Compound, Space group, Theory, Remark, Volume [Å³ per atom], measured
orthorhombic RbTiO(PO4), Pna2_1, r2SCAN+D4, -, 14, "volume = 13.91 Å³/atom (293 K, diffraction)"
Ba4Ru3O10, Cmce, optB86b-vdW, -, 15, -
β-Mo2N, -, revPBE+D3, -, 12, volume = 11.76 Å³/atom (diffraction)
ScNi, Pm-3m, r²SCAN, -, 16, volume = 15.94 Å³/atom (diffraction)
cubic RhAs3, Im-3, B3LYP, -, 20, volume = 18.86 Å³/atom (diffraction)
M'-YTaO4, P2/c, revTPSS, -, 12, volume = 12.21 Å³/atom (diffraction)
Heusler Pd2HfGa, -, RPBE, -, 17, -
orthorhombic Na3VB6O13, P2_12_12_1, PBE, it relaxed far from the starting structure, 11, "volume = 10.77 Å³/atom (273 K, diffraction)"
monoclinic CrP4, C2/c, HSEsol, -, 15, -
tetragonal URu2Si2, I4/mmm, PBE0, -, 16, volume = 16.37 Å³/atom (diffraction)
cubic NdN, Fm-3m, r2SCAN0, -, 17, volume = 16.58 Å³/atom (diffraction)
A15 Nb3Ir, -, B3LYP, -, 17, volume = 16.89 Å³/atom (diffraction)
tetragonal Fe2As, P4/nmm, optB86b-vdW, -, 12, volume = 13.10 Å³/atom (diffraction)
δ-Y2S3, P2_1/m, vdW-DF2, -, 25, "volume = 23.57 Å³/atom (293 K, diffraction)"
tetragonal HfAg, P4/nmm, HSEsol, -, 19, -
rhombohedral RbBO2, R-3c, r²SCAN, -, 16, "volume = 16.12 Å³/atom (293 K, diffraction)"